Computed values

r2SCAN+D4 predicts that Ge2TeSe (Pmc21) has a shear modulus of 16 GPa and a Young's modulus of 39 GPa.
In experiments on BaTi4O9 (Pmmn), the density is 4.6 g/cm³ (pycnometric). r2SCAN predicts that BaTi₄O₉ (Pmmn) has a density of 4.50 g/cm³, an energy above competing phases of 9 meV/atom and a cohesive energy of 6.68 eV/atom.
r2SCAN predicts that Y₂Bi (I4/mmm) has a magnetic moment of 0.42 μB per atom.
rev-vdW-DF2 predicts that Sb2Se (P-3m1) has a formation energy of -0.14 eV per atom.
As measured, LiSiBO4 (I-4) has a volume of 9.29 Å³/atom (diffraction). r2SCAN+rVV10 gives LiSiBO₄ (I4̄) a volume of 9.3 Å³ per atom.
r2SCAN gives Sr₃Al₅ (P6₃/mmc) a formation energy of -0.29 eV per atom.
r2SCAN gives a (130) slab of Ti₄BN₂ (Cmcm) (remark: on (130), next to Ti) a barrier to splitting adsorbed H2 in r2SCAN of 0.02 eV and a transition-state energy for splitting H2 in r2SCAN of -0.29 eV.
r2SCAN+rVV10 predicts that Cs₂HgSnTe₄ (I4̄2m) has a shear modulus of 10 GPa and a Young's modulus of 26 GPa.